Calculated properties

Mg₂NbPd₃ in P4/mmm, No. 123 was studied in DFT-PBEsol, where its theoretical band gap equals 0.0 eV.

A sheet of HfZrTi2Se8 in C2/m (2 layers) was studied in HSE06+D3(BJ), where its theoretical band gap equals 0.5 eV.

UWC2 in Pnma was studied in DFT-r2SCAN, where its theoretical band gap equals 0.0 eV.

Within DFT (LDA), the (010) surface of PbTiO3 in C2/m (7.6 Å film) is found to have a theoretical band gap of 2.5 eV.

A sheet of 1T-niobium ditelluride (4 layers) was studied in HISS, where its theoretical band gap equals 0.0 eV. Experiment gives bulk NbTe2 (C2/m) a band gap of 0 eV (a metal, no gap).

A (110) slab of Ru₅V₄Zr in P4/mmm, No. 123 (6.3 Å film) was studied in DFT-HSE06, where its theoretical band gap equals 0.0 eV.

A (010) slab of ordered Sn₀.₄Ge₀.₆Se₀.₈Te₀.₂ in Cm, No. 8 (6.1 Å film) was studied in DFT-HSE06, where its theoretical band gap equals 1.0 eV.

Within HSEsol, the (100) surface of Cd4HgSe5 in I-4m2 (8.6 Å film) is found to have a theoretical band gap of 1.9 eV.

Pb2SeTe in R3m was studied in DFT-r2SCAN, where its theoretical band gap equals 1.2 eV. When PbSe0.5Te0.5 (alloy, Fm-3m) is measured, the band gap is 0.3 eV (300 K, optical gap).

A (110) slab of GeNi₂SbZr₂ in I-42d, No. 122 (4.2 Å film) was studied in HISS, where its theoretical band gap equals 0.0 eV.

The (010) surface of Sr2FeO3 in Immm (7.6 Å film) was studied in HISS, where its theoretical band gap equals 2.7 eV.

Pt₃W in Pmmn, No. 59 was studied in DFT-PBEsol, where its theoretical band gap equals 0.0 eV.

Within DFT-HSE06, a (100) slab of GaKPo₂ in I4/mcm, No. 140 (8.7 Å film) is found to have a theoretical band gap of 1.9 eV.

Within HSE12, BaFe₂Si₂ in I4/mmm, No. 139 is found to have a theoretical band gap of 0.0 eV.

A (100) slab of ordered CdSn₀.₅Ge₀.₅As₂ in I-42m, No. 121 (5.9 Å film) was studied in DFT-HSE06, where its theoretical band gap equals 0.9 eV.

Within DFT (LDA), Ba₆N₆OOsRu in R3, No. 146 is found to have a theoretical band gap of 0.0 eV.

A (010) film of ordered InP₀.₈Sb₀.₂ (about 11 Å thick ({110} on the underlying cubic axes), with N for the outermost P) was studied in DFT-PBEsol, where its theoretical band gap equals 0.0 eV.

A (10-11) slab of IrNi₃Pt₃ in R-3, No. 148 (11.0 Å film) was studied in DFT-HSE06, where its theoretical band gap equals 0.0 eV.

A (101) slab of HfZn₃Zr₂ in P4/mmm, No. 123 (12.4 Å film) was studied in DFT-HSE06, where its theoretical band gap equals 0.0 eV.

A (110) slab of Sb₂Sr in P2₁/m, No. 11 (9.5 Å film) was studied in optB88-vdW, where its theoretical band gap equals 0.0 eV.

The (100) surface of BaIn3Bi in I4mm (4.9 Å film) was studied in HISS, where its theoretical band gap equals 0.0 eV.

Within DFT-HSE06, Ba₂CdP₂ in Ibam, No. 72 is found to have a theoretical band gap of 1.4 eV.

A (100) film of Co₂PtSi₂ (about 13 Å thick (on the ordered crystal's own axes), with Ni for the outermost Co) was studied in HISS, where its theoretical band gap equals 0.0 eV.

ordered HfSSe₀.₅Te₀.₅ in Pm, No. 6 was studied in HSEsol, where its theoretical band gap equals 0.3 eV.